LuZn (Pm-3m): calculated and measured properties

### Volume
| source | value | notes |
|---|---|---|
| LDA | 19.3 Å³/atom | calculated |
| lab | 21.27 Å³/atom | diffraction |